First-principles data

* Ba3Sr (#225): MS2 volume per atom 61 A^3/atom
* Mg2Cu3Sb (#164): HISS+SOC volume per atom 17 A^3/atom
* rutile niobium dioxide: r²SCAN volume per atom 12 A^3/atom [measured: NbO2 (I41/a): volume = 11.72 Å³/atom (diffraction)]
* AlB2P3 (P3m1): PBEsol+D3(BJ) volume per atom 14 A^3/atom
* In4Al2PSb5 (P3m1), -1.5% biaxial strain in the (0001) plane: PBEsol volume per atom 30 A^3/atom
* CsCuSe (Cmcm), +2.4% uniaxial strain along [100]: r2SCAN+D4 volume per atom 37 A^3/atom
* TaNi3Al2 (#123): revTPSS volume per atom 12 A^3/atom
* Mg5S3SeTe (#44), under an applied pressure of 1 GPa: PET-OMAD-S (machine-learned potential) volume per atom 25 A^3/atom